Computed values

Within GGA-PBE, Ni4SiGe in P-6m2 is found to have a density of 8.079 g/cm³, a mean distance to the nearest neighbour of 2.354 Å, a lattice constant a of 3.972 Å, a lattice constant c of 5.048 Å and a mean distance from the Ni site to its first shell of neighbours of 2.563 Å. Within PET-OMAD-S (machine-learned potential), TiW6 in Fmmm, no. 69 is found to have an energy of formation of -0.01 eV per atom. Hf2ZrTiO8 in Pm (-1.5% biaxial strain in the (001) plane) was studied in MACE-MPA-0 (machine-learned potential), where its energy relative to the unstrained cell equals 2.560 meV/atom and its mean in-plane stress, positive in tension equals -2.425 GPa. zinc-blende ZnS (+1% axial strain in the [111] direction) was studied in GGA-PBEsol, where its energy relative to the unstrained cell equals 0.634 meV/atom and its uniaxial stress, positive in tension equals 1.213 GPa. K2CuGaBr6 in Fm-3m, no. 225 (external pressure of 3 GPa) was studied in PBE+D3(BJ), where its volume equals 26.1 Å³ per atom. BiSbTe3 in Cm, no. 8 was studied in PET-OMat-S+D3(BJ) (machine-learned potential), where its volume equals 32.9 Å³ per atom. In the lab, SnSSe (alloy, P-3m1) shows a band gap of 1.59 eV (nanostructure, diffuse reflectance). SnSSe in P2/m, no. 10 (+3% axial strain in the [001] direction) was studied in PBE+D3(BJ), where its calculated band gap equals 0.54 eV. Fe3P2O10 in C2/m (+2% uniaxial strain along [100]) was studied in GGA-PBE, where its net moment equals 0.79 μB per atom. Within r²SCAN, ordered SnTe1.5S0.5 in R-3m, no. 166 is found to have an energy of formation of -0.19 eV per atom. Na3PAs2Br2 in Fmm2, no. 42 was studied in PET-OMAD-S (machine-learned potential), where its volume equals 29.1 Å³ per atom. Within GFN1-xTB (tight binding), ordered Si0.5Ge0.5 in Iba2, no. 45 ((001) in-plane biaxial strain of +2.4%) is found to have a density of states within about 0.2 eV of the Fermi level of 0.060 states/eV per atom, an energy relative to the unstrained cell of 10.43 meV/atom and a mean in-plane stress, positive in tension of 3.048 GPa. NbW2ReS8 in Pmm2 (+1.6% uniaxial strain along [001], other dimensions held) was studied in GFN1-xTB (tight binding) (remark: doubtful: it relaxed to a cell whose proportions differ from the given one's by over 8%), where its calculated smallest direct gap equals 0.811 eV. In experiments on unstrained SiO2 (P41212), the volume is 14.36 Å³/atom (301 K, diffraction). low cristobalite (SiO2) (+2.4% axial strain in the [100] direction) was studied in GGA-PBEsol, where its volume equals 15.4 Å³ per atom. In experiments on MgSiO3 (Ca-poor pyroxene), the shear modulus is 76 GPa. In experiments on MgSiO3 (phase not stated), the Young's modulus is 90 GPa (ceramic). Within rigid-ion Morse (force field), MgSiO3 in R3c is found to have a shear modulus (Hill average) of 93.37 GPa, a Young's modulus (Hill average) of 243.7 GPa, an elastic constant C11 of 423.4 GPa, an elastic constant C12 of 174.9 GPa, an elastic constant C13 of 97.76 GPa and an elastic constant C33 of 323.8 GPa. InAlSb2 in P-4m2 (on the lattice of GaAlSb2) was studied in GGA-PBE, where its bulk modulus equals 65 GPa. Experimentally, Al0.5In0.5N (alloy, wurtzite, P63mc) has an optical gap of 2.56 eV (film, sputtered on sapphire, degenerate n-type 10^20-10^21 cm-3, Burstein-Moss shifted). InAlN2 in Pna21 was studied in GGA-PBEsol, where its calculated smallest direct gap equals 1.594 eV. CsCaH3 in Pm-3m, no. 221 ((111) in-plane biaxial strain of +2%) was studied in GGA-PBEsol (remark: without LO-TO splitting), where its top optical phonon equals 999 cm⁻¹. When unstrained SiC (6H, P63mc) is measured, the electron mass is 0.61 m_e. 6H-SiC in P63mc (+1.5% biaxial strain in the (0001) plane) was studied in GGA-PBEsol, where its mean electron mass equals 0.45 electron masses. MgGeFe4O8 in F-43m (spins ferromagnetic) was studied in WC, where its density of states within about 0.4 eV of the Fermi level equals 0.419 states/eV per atom, its spin polarisation near the Fermi level equals -85.53 % and its largest spin moment on one atom equals 3.852 μB. Ta2Nb4Se15 in Cm was studied in GGA-PBEsol (remark: doubtful: the gap is so narrow that the bands may be crossed or inverted), where its calculated band gap equals 0.04 eV. Within PET-OMat-S (machine-learned potential), PrCu3C2 in P6/mmm, no. 191 is found to have a lowest optical phonon at the zone centre (negative if imaginary) of 105.4 cm⁻¹. Within GGA-PBEsol, CuAu-ordered GaAs0.5P0.5 is found to have a shear modulus (Hill average) of 48.02 GPa, a Young's modulus (Hill average) of 119.2 GPa, an elastic constant C11 of 150.2 GPa, an elastic constant C12 of 26.61 GPa and an elastic constant C13 of 54.38 GPa. Within LDA, AlBP2 in P3m1, no. 156 is found to have an energy of formation of -0.22 eV per atom. Within SCAN, HfNb3O8 in Immm, no. 71 (remark: doubtful: it includes the strain energy of another functional's geometry) is found to have an energy of formation of -3.04 eV per atom. W2PtNi in Pmmm, no. 47 was studied in GGA-PBE, where its lowest optical phonon at the zone centre (negative if imaginary) equals 83.90 cm⁻¹. Within r2SCAN+rVV10, romarchite (SnO) (+1.5% biaxial strain parallel to (001), zero out-of-plane strain) is found to have a lowest optical phonon at the zone centre (negative if imaginary) of 111.6 cm⁻¹. When unstrained Ta2O5 (Amm2) is measured, the band gap is 4.0 eV (powder, diffuse reflectance). Ta2O5 in Pmmn, no. 59 ((010) in-plane biaxial strain of +2.25%) was studied in HSE06@PBE, where its calculated band gap equals 4.27 eV. MnCuAsBr in P3m1 (at 4 GPa) was studied in PW91, where its net moment equals 0.93 μB per atom. In the lab, unstrained TiO2 (brookite, Pbca) shows a band gap of 3.2 eV. brookite TiO2 in Pbca, no. 61 ((001) in-plane biaxial strain of +1%) was studied in GFN1-xTB (tight binding), where its calculated smallest direct gap equals 2.110 eV. Within SevenNet-0+D3(BJ) (machine-learned potential), LiBiTi2O6 in P4/mmm is found to have a shear modulus (Hill average) of 70.31 GPa, a Young's modulus (Hill average) of 187.2 GPa, an elastic constant C11 of 324.5 GPa, an elastic constant C12 of 107.3 GPa, an elastic constant C13 of 125.2 GPa and an elastic constant C33 of 300.9 GPa. Within MACE-MPA-0 (machine-learned potential), ScGa3B4O12 in R32, no. 155 is found to have a shear modulus (Hill average) of 65.15 GPa, a Young's modulus (Hill average) of 173.7 GPa, an elastic constant C11 of 350.0 GPa, an elastic constant C12 of 179.9 GPa, an elastic constant C13 of 82.71 GPa and an elastic constant C33 of 234.8 GPa. Within PET-OMat-S (machine-learned potential), WMo3N4 in C2/m (+3% uniaxial strain along [010], other dimensions held) is found to have an energy relative to the unstrained cell of 13.93 meV/atom and a uniaxial stress, positive in tension of 14.20 GPa.